Calculated properties

Within DFT-PBEsol, sodium orthovanadate (space group I-42m) (remark: without LO-TO splitting) is found to have a highest optical phonon frequency at Γ of 822 cm⁻¹.

Within PET-OMat-S (machine-learned potential), SrPt2B2C (space group I4/mmm) is found to have an enthalpy of formation of -0.52 eV atom⁻¹.

LaCu2Ga3 (space group P6/mmm) was studied in DFT (r2SCAN), where its volume equals 17.3 Å3/atom.

Within MACE-MPA-0 (machine-learned potential), BaSrAsI (space group R3m) (-0.8% (11-20) biaxial strain) is found to have a total energy per atom referenced to zero strain of 0.719 meV atom⁻¹ and a mean biaxial stress (tension positive) of -0.374 GPa.

Experimentally, MoSe2 (2H, P63/mmc) has a highest zone-centre phonon of 353 cm⁻¹ (few layers, film, 2 layers, 300 K, confocal Raman). Within rev-vdW-DF2, 3R-MoSe2 (space group R3m) (+1.5% uniaxial strain along [11-20]) (remark: without LO-TO splitting) is found to have a highest optical phonon frequency at Γ of 340 cm⁻¹.

Li7AgO4 (space group P-43m) was studied in RPA@r2SCAN (remark: doubtful: the cell and its end members may not have kept one structure), where its ΔH_mix relative to Li2O (Fm-3m) and Ag2O (Fm-3m) equals 96.67 meV atom⁻¹.

Within SCAN+rVV10, AuInSn (space group F-43m) is found to have a near-Fermi-level density of states (DOS, window half-width ≈ 0.2 eV) of 0.275 states/eV per atom and an average Fermi velocity of 11.61 10⁵ m/s.

thortveitite (scandium disilicate) (+1.2% (001) biaxial strain) was studied in MS1, where its total energy per atom referenced to zero strain equals 2.119 meV atom⁻¹ and its mean biaxial stress (tension positive) equals 2.803 GPa.

Within DFT-PBEsol, BaAg2AuZn (space group I4mm) is found to have a bulk modulus B0 of 63 GPa.

Cs2CaH2F2 (space group I4/mmm) (at 2 GPa) was studied in BEEF-vdW (remark: without LO-TO splitting), where its highest optical phonon frequency at Γ equals 960 cm⁻¹.

Mg2Y2Ag3Au (space group I4mm) was studied in DFT-PBEsol, where its enthalpy of formation equals -0.40 eV atom⁻¹.

Within rVV10, ordered AlTeCl0.5Br0.5 (space group Cm) is found to have an electron effective mass m* of 0.33 mₑ.

Ga5Sb3N6As2 (space group P3m1) was studied in HSEsol (remark: doubtful: this method may have relaxed the cell to another structure than the given one), where its near-Fermi-level density of states (DOS, window half-width ≈ 0.4 eV) equals 0.203 states/eV per atom.

ordered CaTiSn0.5Si0.5O5 (space group C2) was studied in DFT-PBEsol, where its enthalpy of formation equals -2.81 eV atom⁻¹.

Within DFT (r2SCAN), MoW2N6 (space group C222) (remark: doubtful) is found to have a direction-averaged optical dielectric constant of 10.28 and a zero-frequency electronic refractive index (directional average) of 3.207.

Ga2PBi (space group I-42d) was studied in DFT (r2SCAN) (remark: without LO-TO splitting), where its highest optical phonon frequency at Γ equals 345 cm⁻¹.

CsK2Br3 (space group Immm) (at 2 GPa) was studied in DFT-PBEsol, where its calculated minimum vertical band gap equals 4.482 eV.

InGaN2 (space group Cm) was studied in DFT (r2SCAN), where its mean distance between the nitrogen site and the 4 closest atoms equals 2.059 Å.

KRbMg2Bi2 (space group P4mm) was studied in DFT (LDA), where its volume equals 32.6 Å3/atom.

Within DFT-PBEsol, HfNb2Ru3 (space group P4/mmm) is found to have an enthalpy of formation of -0.35 eV atom⁻¹.

Within optPBE-vdW, CaPtLi2 (space group P4/mmm) is found to have a calculated bandgap energy of 0.00 eV.

Within optB88-vdW, W2MnSe4Te2 (space group P3m1) (remark: not the ground state) is found to have a volume of 22.9 Å3/atom.

Within DFT (LDA), Ta2MoNi (space group P4/mmm) is found to have a near-Fermi-level density of states (DOS, window half-width ≈ 0.2 eV) of 0.930 states/eV per atom and an average Fermi velocity of 3.304 10⁵ m/s.

Sc2NbPt6Ni3 (space group C2/m) was studied in MS-B86bl, where its enthalpy of formation equals -0.83 eV atom⁻¹.

TaNb3TiN5 (space group P3m1) was studied in WC, where its near-Fermi-level density of states (DOS, window half-width ≈ 0.2 eV) equals 0.305 states/eV per atom.

Hf2RuNi (space group P4/mmm) was studied in DFT (LDA), where its near-Fermi-level density of states (DOS, window half-width ≈ 0.2 eV) equals 0.677 states/eV per atom and its average Fermi velocity equals 4.140 10⁵ m/s.

Within SevenNet-l3i5 (machine-learned potential), Rb2AsOF5 (space group I4mm) is found to have an enthalpy of formation of -2.38 eV atom⁻¹.

Within vdW-DF2, LaAgOSe (space group P4/nmm) (-1% axial strain in the [001] direction) (remark: without LO-TO splitting) is found to have a highest optical phonon frequency at Γ of 404 cm⁻¹.

Within hybrid DFT (HSE06), Ta2V (space group I4/mmm) (with the lattice vectors of Ta2Nb) is found to have a near-Fermi-level density of states (DOS, window half-width ≈ 0.2 eV) of 1.190 states/eV per atom and an average Fermi velocity of 5.074 10⁵ m/s.

ordered La3SbSe1.5S0.5 (space group C2) was studied in DFT-PBEsol, where its lowest zone-centre optic mode frequency (negative when imaginary) equals 66.81 cm⁻¹.

Within DFT (LDA), Pb3GeO (space group Imma) (remark: doubtful: it includes the strain energy of another functional's geometry) is found to have an enthalpy of formation of -0.33 eV atom⁻¹.

Within r2SCAN+D3(BJ), Y2SeO5 (space group Aem2) is found to have a calculated minimum vertical band gap of 3.618 eV.